C18H14N2O2S2 (P21/c): theory against experiment

Volume
- calculated, r2SCAN+rVV10: 9.63 Å³/atom
- calculated, r2SCAN+D3(BJ): 9.735 Å³/atom
- calculated, rVV10: 9.761 Å³/atom
- calculated, SevenNet-0+D3(BJ) (machine-learned potential): 9.354 Å³/atom
- experiment: 10.31 Å³/atom (296 K, diffraction)

Band gap
- calculated, DD-r2SCANH: 3.55 eV
- calculated, optB88-vdW: 1.96 eV
- calculated, LDA: 1.97 eV
- calculated, r2SCAN+rVV10: 2.11 eV
- calculated, HLE17: 2.09 eV
- calculated, r2SCAN: 2.13 eV
- calculated, r2SCAN+D3(BJ): 2.13 eV
- calculated, HSE06: 2.67 eV
- calculated, rVV10: 1.89 eV
- calculated, HSE06+D3(BJ): 2.70 eV
- experiment: 2.46 eV (optical gap, diffuse reflectance)